How well do first-principles methods describe BaGe2As2 (P42mc)?

Lattice constant a: calculated: HSE06 7.839 Å; r2SCAN 7.86 Å | experiment: 7.786 Å (single crystal, X-ray diffraction)
Volume: calculated: r2SCAN 26.89 Å³/atom; r²SCAN+rVV10 26.46 Å³/atom; HSE06 26.73 Å³/atom; SOGGA11 26.64 Å³/atom; PET-OMAD-S (machine-learned potential) 26.22 Å³/atom; PBEsol 26.38 Å³/atom | experiment: 26.26 Å³/atom (diffraction)
Lattice constant c: calculated: HSE06 8.7 Å; r2SCAN 8.707 Å | experiment: 8.664 Å
Density: calculated: HSE06 5.35 g/cm³; r2SCAN 5.34 g/cm³; r²SCAN+rVV10 5.43 g/cm³ | experiment: 5.37 g/cm³ (single crystal, measured density)